Computed values

Os (P6_3/mmc, No. 194)
functional: DFT-PBE
bulk modulus: 408 GPa
expt.: bulk modulus 373 GPa (hcp)

CuAu-ordered InGaP2 (P-4m2)
functional: DFT-PBEsol
bulk modulus: 75 GPa

Ta2NbCN2 (P3m1, No. 156)
functional: PET-OMat-S (machine-learned potential)
bulk modulus: 312 GPa

merenskyite (PdTe2), under 2 GPa pressure
functional: PET-OMAD-S (machine-learned potential)
bulk modulus: 87 GPa
expt.: PdTe2 (trigonal layered CdI2-type, P-3m1): bulk modulus 62.9 GPa (powder, 300 K, high-pressure XRD)

CdHgS2 (P3m1)
functional: DFT-PBEsol
bulk modulus: 61 GPa

BAl2P2As (I-4m2, No. 119)
functional: PET-OMAD-S (machine-learned potential)
bulk modulus: 96 GPa

K4ZnAs2 (R-3m, No. 166)
functional: PET-OMAD-S (machine-learned potential)
bulk modulus: 15 GPa

Cd2STe (P-4m2, No. 115), (001) in-plane biaxial strain of -0.75%
functional: DFT-PBEsol
bulk modulus: 51 GPa